Simulation summary

1. α-SnCsI₃, [001] axis strained uniaxially by -0.8%: PET-OMAD-S (machine-learned potential) cell volume per atom 45.5 Å3/atom; vs expt.: unstrained SnCsI3 (Pnma): volume = 43.59 Å³/atom (300 K, diffraction)
2. delta-WN (P6̄m2, #187), [11̄00] axis strained uniaxially by +1.6%: DFT-PBE average transverse strain -0.382 %
3. Ta2NbCo9 (P4/mmm), +1.5% uniaxial strain along [110]: SevenNet-0 (machine-learned potential) cell volume per atom 12.1 Å3/atom
4. PbAg₄SrO₄ (C2, #5), -1.5% biaxial strain parallel to (010): DFT-HSE06 computed minimum vertical band gap 3.026 eV
5. Ga₄In₂N₃As₃ (P3m1, #156): PET-OMat-S (machine-learned potential) heat of formation -0.06 eV per atom
6. Sn₃Se₅S, 2D sheet, isotropic in-plane strain of -1%: DFT-HSE06 (remark: doubtful: the run may have ended in a false, metastable or unconverged electronic or spin state) VBM depth below vacuum 6.63 eV
7. BaTi2O5 (C2), -3.6% biaxial strain in the (100) plane: DFT-r2SCAN computed electronic band gap 2.38 eV; vs expt.: unstrained BaTi2O5 (C2): band gap = 3.4 eV (single crystal, optical absorption edge)
8. HfV4C2N3 (R3m), at 8 GPa: TPSS density of states N(E) averaged over approximately EF ± 0.2 eV 0.616 states/eV per atom
9. ordered Ta₀.₅Nb₀.₅Te₂, 2D sheet: BLYP density of states N(E) averaged over approximately EF ± 0.2 eV 0.930 states/eV per atom
10. ordered In₀.₅Ga₀.₅Sb (P3m1, #156): DFT-PBE cell volume per atom 33.2 Å3/atom
11. fcc Nb: DFT-PBEsol density of states N(E) averaged over approximately EF ± 0.2 eV 1.525 states/eV per atom, average Fermi velocity 5.012 10⁵ m/s
12. Sn₂Hf₂SeS₇ (P1, #1), +1% biaxial strain parallel to (001): DFT-PBEsol (remark: doubtful: the gap is so narrow that the bands may be inverted) conduction-band effective mass 0.49 m0